Computed values

rhombohedral Ni1 Pt1 Si4 (R-3m, no. 166) | TPSS | cell volume per atom 14.7 Å³ per atom
trigonal C4 Hf1 Nb1 Si2 (P3m1, no. 156), -2.25% biaxial strain in the (0001) plane | DFT (r2SCAN) | near-Fermi-level density of states (DOS, window half-width ≈ 0.2 eV) 0.376 states/eV per atom | energy relative to the unstrained structure 15.17 meV atom⁻¹ | avg. in-plane stress (+ = tension) -8.822 GPa
tetragonal Br4 Rb2 S1 (I4/mmm, no. 139) | DFT (r2SCAN) | electron effective mass m* 0.72 m0
tetragonal Au1 Ba1 Ga1 Sn2 (I4mm, no. 107) | HISS | calculated band gap 0.00 eV
Sr2Cd2SiGe (P4mm), on the lattice of Sr2Mg2SiGe | DFT-PBEsol | lowest optical-branch frequency at the BZ center (negative for an imaginary mode) 83.49 cm⁻¹
rhombohedral Mg1 Te7 Zn6 (R3m, no. 160) | DFT (r2SCAN) | density 5.306 g/cm³ | average nearest-neighbour interatomic distance 2.655 Å | cell parameter a 4.354 Å | cell length c 74.92 Å | average Te-site bond length (4 nearest neighbors) 2.670 Å
trigonal Hf2 O1 (P-3m1, no. 164) | DFT (r2SCAN) | density 13.62 g/cm³ | average nearest-neighbour interatomic distance 2.299 Å | cell parameter a 3.197 Å | cell length c 5.137 Å | average Hf-site bond length (3 nearest neighbors) 2.299 Å
stannite-type Cu<sub>2</sub>ZnSnS<sub>4</sub> | vdW-DF3-opt2 | cell volume per atom 19.9 Å³ per atom [lab value: Cu2ZnSnS4 (I-4): volume = 20.02 Å³/atom (293 K, diffraction)]
trigonal Ba2 Sr1 Zn2 (P-3m1, no. 164) | hybrid DFT (HSE06) | cell volume per atom 40.1 Å³ per atom
rhombohedral K1 Rh1 Te2 (R-3m, no. 166) | DFT (r2SCAN) | electron effective mass m* 0.25 m0
Mg2Zr2Al (I4/mmm) | hybrid DFT (HSE06) | calculated band gap 0.00 eV
orthorhombic Cl1 H4 K5 (Immm, no. 71), on the lattice of Rb5H4Cl | DFT (r2SCAN) | lowest optical-branch frequency at the BZ center (negative for an imaginary mode) 35.57 cm⁻¹ | average high-frequency dielectric constant 2.398 | n<sub>∞</sub> (orientational average) 1.548
monoclinic Cu1 Mn1 P4 (P2/m, no. 10) | SevenNet-l3i5 (machine-learned potential) | lowest optical-branch frequency at the BZ center (negative for an imaginary mode) 100.1 cm⁻¹
corundum-type Ga<sub>2</sub>O<sub>3</sub> | DFT-PBEsol | cell volume per atom 9.7 Å³ per atom [lab value: Ga2O3 (C2/m): volume = 10.44 Å³/atom (273 K, diffraction)]
Co3N (P6322) | MACE-MPA-0 (machine-learned potential) | cell volume per atom 9.4 Å³ per atom
rhombohedral Cd5 S2 Se2 Te1 (R3m, no. 160) | r²SCAN+D3(BJ) | cell volume per atom 28.1 Å³ per atom
cubic Ba3 O4 Sr1 (Pm-3m, no. 221) | HSE03 | calculated band gap 3.20 eV
Ba3Mg2ZnCu6 (C2/m) | TM (remark: doubtful: it includes the strain energy of another functional's geometry) | formation energy from the elements 0.03 eV atom⁻¹
AcSCl (F-43m) | DFT-PBEsol | ε(0) 12.2
hexagonal Be1 Bi1 Na1 (P6<sub>3</sub>/mmc, no. 194) | DFT-PBEsol (remark: doubtful: two programs disagree under PBEsol) | electron effective mass m* 0.09 m0
orthorhombic Al1 As3 Ga3 P1 (Pmm2, no. 25), +1.5% biaxial strain in the (001) plane | revM06 | calculated band gap 3.10 eV
rhombohedral Bi<sub>2</sub>Te<sub>3</sub>, -3% uniaxial strain along [11-20] | rev-vdW-DF2 (remark: without LO-TO splitting) | ω<sub>max</sub>(Γ) 141 cm⁻¹ [lab value: unstrained Bi2Te3 (tetradymite, R-3m): highest zone-centre phonon = 134 cm⁻¹ (Raman spectroscopy)]
monoclinic Be1 Hg1 Mg2 Te6 Zn2 (C2, no. 5), +6.75% shear strain between [100] and [010] | DFT-PBEsol | lowest optical-branch frequency at the BZ center (negative for an imaginary mode) 33.17 cm⁻¹
PdInAgCu (P4mm) | DFT-PBEsol | lowest optical-branch frequency at the BZ center (negative for an imaginary mode) 103.0 cm⁻¹